Calculations on CGaV₂ MAX phase (+2.4% axial strain in the [11-20] direction) with DFT-PBEsol yield an average volume per atom of 11.7 Å^3/atom. With DFT-r2SCAN, we obtain for Sc4S (space group R-3m) (at 1 GPa) an average volume per atom of 22.5 Å^3/atom. With vdW-DF3-opt1, we obtain for Ag₂Br₆Pd (space group P-31m, no. 162) an average volume per atom of 25.0 Å^3/atom. With DFT-PBEsol, we obtain for H₄LiNa₃Se₄ (space group P1, no. 1) an average volume per atom of 22.4 Å^3/atom. Calculations on AlGaNP (space group Pmm2, no. 25) with DFT-r2SCAN yield an average volume per atom of 15.1 Å^3/atom. Calculations on Cu₄PtTi (space group F-43m, no. 216) with PET-OMat-S (machine-learned potential) yield an average volume per atom of 13.0 Å^3/atom. Calculations on Pb2CdO2I2 (space group C2/m) with DFT (LDA) yield an average volume per atom of 24.2 Å^3/atom. With PBEsol+U, we obtain for BaNi₃ (space group R-3m, no. 166) an average volume per atom of 18.6 Å^3/atom. With CHGNet 0.3.0 (machine-learned potential), we obtain for Mg5CdS6 (space group Cm) an average volume per atom of 23.6 Å^3/atom. With PET-OMAD-S (machine-learned potential), we obtain for CsCl-type barium monotelluride (biaxial ε∥ = -1%, (001) plane) an average volume per atom of 35.8 Å^3/atom. Measurements on unstrained BaTe (Fm-3m) find a volume of 42.62 Å³/atom (diffraction). With DFT-PBEsol, we obtain for As₃Au₄Ba₂Ca₂P (space group Cm, no. 8) an average volume per atom of 23.6 Å^3/atom. With DFT-r2SCAN, we obtain for B₄NbTi (space group Pmma, no. 51) (superlattice with a 2 + 2 repeat) an average volume per atom of 8.9 Å^3/atom. Calculations on wolframite-type nickel(II) molybdate (biaxial ε∥ = +1%, (010) plane) with DFT-PBEsol (remark: not the ground state) yield an average volume per atom of 10.3 Å^3/atom. Calculations on Ca₂O₃Sr (space group Immm, no. 71) with r2SCAN+D4 yield an average volume per atom of 15.7 Å^3/atom. With DFT-r2SCAN, we obtain for CdMgS₄Zn₂ (space group P3m1, no. 156) an average volume per atom of 21.8 Å^3/atom. Calculations on BiNa₂O₄Y (space group P2/m, no. 10) with rev-vdW-DF2 yield an average volume per atom of 14.5 Å^3/atom. Calculations on NZr₆ (space group P-31m, no. 162) with optB88-vdW yield an average volume per atom of 20.5 Å^3/atom. Calculations on Lu₂Si₂O₇ (lutetium disilicate) (space group C2/m, no. 12) (biaxial ε∥ = +3%, (100) plane) with DFT-r2SCAN yield an average volume per atom of 13.0 Å^3/atom. Experiment gives unstrained Lu2Si2O7 (C2/m) a volume of 12.51 Å³/atom (293 K, diffraction). With DFT-PBEsol, we obtain for 4H-zinc monosulfide (space group P6₃mc, no. 186) (biaxial ε∥ = +1.2%, (0001) plane) an average volume per atom of 19.6 Å^3/atom. In experiments on unstrained ZnS (4-layer polytype, P63mc), the volume is 19.81 Å³/atom (diffraction). Calculations on As₄GaIn₄P (space group R3m, no. 160) with DFT-r2SCAN yield an average volume per atom of 26.8 Å^3/atom. With DFT (LDA), we obtain for CsGaHg₂Se₄ (space group I222, no. 23) an average volume per atom of 29.7 Å^3/atom. With PET-OMat-S (machine-learned potential), we obtain for CoCu₂In₂ (space group P3m1, no. 156) (at 8 GPa) an average volume per atom of 15.5 Å^3/atom. With DFT-PBEsol, we obtain for ordered CaS₀.₅Te₀.₅ (space group R3m, no. 160) an average volume per atom of 35.9 Å^3/atom. Calculations on CdCu₂GeSe₃Te (space group Cm, no. 8) with DFT-PBEsol yield an average volume per atom of 23.9 Å^3/atom. With DFT (LDA), we obtain for Hf2Mn3Ga (space group R-3m) (+0.5% biaxial strain in the (0001) plane) an average volume per atom of 13.7 Å^3/atom. With DFT-PBEsol, we obtain for RuTa (space group Cmmm, no. 65) an average volume per atom of 15.5 Å^3/atom. Experiment gives RuTa (P4/mmm) a volume of 15.79 Å³/atom (diffraction). Calculations on CsH₄In (space group F-43m, no. 216) with SCAN0 yield an average volume per atom of 22.2 Å^3/atom. Calculations on InOScY₂ (space group P4/mmm, no. 123) with DFT-r2SCAN yield an average volume per atom of 20.4 Å^3/atom. With DFT-PBEsol, we obtain for Al₂LiTi₃ (space group Cmmm, no. 65) an average volume per atom of 15.7 Å^3/atom. With DFT-PBEsol, we obtain for As₃SY₄ (space group Cmmm, no. 65) an average volume per atom of 22.9 Å^3/atom. With DFT-PBEsol, we obtain for AgZnZr (space group P-6m2, no. 187) an average volume per atom of 17.2 Å^3/atom. With PET-MAD-S 1.6+D3(BJ) (machine-learned potential), we obtain for AtSe (space group P-1, no. 2) (remark: doubtful: it relaxed to a cell whose proportions differ from the given one's by over 8%) an average volume per atom of 41.1 Å^3/atom.